DFT results

With r²SCAN, we obtain for Gd2B3C2 (space group Cmmm) a formation energy of -0.58 eV/atom.

With r²SCAN, we obtain for SrNiRuSiGe (space group Imm2) (3 + 3 superlattice) a density of states within about 0.4 eV of the Fermi level of 0.402 states/eV per atom.

Calculations on ordered Zr0.5Ti0.5Si (space group Pmn2_1) with rev-vdW-DF2 (remark: doubtful: it includes the strain energy of another functional's geometry) yield a formation energy of -0.84 eV/atom.

Calculations on Mg2Ag3In (space group P-3m1) with LDA (remark: doubtful: it includes the strain energy of another functional's geometry) yield a formation energy of -0.21 eV/atom.

With PBEsol, we obtain for Mn2Co2SiGe (space group P-3m1) (2 + 2 superlattice) a density of states within about 0.4 eV of the Fermi level of 0.798 states/eV per atom, a spin polarisation near the Fermi level of -15.02 %, a largest spin moment on one atom of 2.412 μB, a magnetocrystalline anisotropy (positive for an easy axis) of -0.026 meV/atom, a magnetocrystalline anisotropy per volume (positive for an easy axis) of -0.373 MJ/m³ and an orbital moment of the most magnetic element of 0.013 μB.

With HSE06, we obtain for Ca2LuGeN (space group P4/mmm) a theoretical band gap of 0.00 eV.

Calculations on Zr2PtCo3Si2Ge2 (space group Pmm2) (1 + 1 superlattice) with HSE06 yield a volume of 14.3 Å³/atom.

Calculations on NaCuMnTe2 (space group P3m1) with vdW-DF-C09 (remark: doubtful: it includes the strain energy of another functional's geometry) yield a formation energy of -0.14 eV/atom.

Calculations on TaNiPt (space group Amm2) (1 + 1 superlattice) with EAM (force field) yield a bulk modulus of 173 GPa.

Calculations on TaTi (space group P-3m1) (4 + 4 superlattice) with PBEsol yield a volume of 17.4 Å³/atom.

Calculations on M'-YTaO4 with HSE06 yield a mean distance from Y to its 8 nearest neighbours of 2.375 Å.

With HSE06+BSE, we obtain for a sheet of SnZnS2 a binding energy of the lowest direct exciton of 0.517 eV.

Calculations on Cs2RuI6 (space group Fm-3m) with r²SCAN yield a net magnetic moment of 0.22 μB/atom.

With PBEsol+SOC, we obtain for Ti4GaCuZn6 (space group P2/m) (1 + 1 superlattice) a density of states within about 0.4 eV of the Fermi level of 0.754 states/eV per atom, a largest spin moment on one atom of 0.812 μB and a largest orbital moment on one atom, in size of 0.013 μB.

Calculations on NbCoSi (space group F-43m) with r²SCAN yield a hole mass (harmonic mean over directions) of 0.553 m_e, a shear modulus (Hill average) of 117.8 GPa, a Young's modulus (Hill average) of 297.3 GPa, an elastic constant C11 of 367.0 GPa, an elastic constant C12 of 128.9 GPa and an elastic constant C44 of 117.0 GPa.

Calculations on Au3GaTe4 (space group I-42m) with r²SCAN yield a volume of 30.0 Å³/atom.

With PET-OMat-S (machine-learned potential), we obtain for FeReAu2Ga4 (space group P2/m) (2 + 2 superlattice) a volume of 16.0 Å³/atom.

Calculations on HfTiW4N2 (space group P4mm) (1 + 1 superlattice) with PBEsol yield a density of states within about 0.4 eV of the Fermi level of 0.590 states/eV per atom and a highest zone-centre vibration of the computed cell of 674.6 cm⁻¹.

Calculations on ordered Zr1.5Ti1.5Sn (space group P-6m2) (1 + 1 superlattice) with MACE-MPA-0 (machine-learned potential) yield a formation energy of -0.30 eV/atom.

With HSE06, we obtain for BaCu3Si (space group P4/nmm) a formation energy of -0.16 eV/atom.

With r²SCAN, we obtain for CuCrTe2 (space group R-3m) a net magnetic moment of 0.75 μB/atom.

With rVV10+SOC, we obtain for YbPdPtPb (space group P4/mmm) (2 + 2 superlattice) a volume of 21.1 Å³/atom.

With r²SCAN, we obtain for NaCl-type HgS a theoretical band gap of 0.00 eV. Experimentally, HgS (P3221) has a band gap of 2.0 eV.

Calculations on Fe2CoGe (space group F-43m) with RPA@PBEsol (remark: doubtful: it includes the strain energy of another functional's geometry) yield a formation energy of -0.15 eV/atom.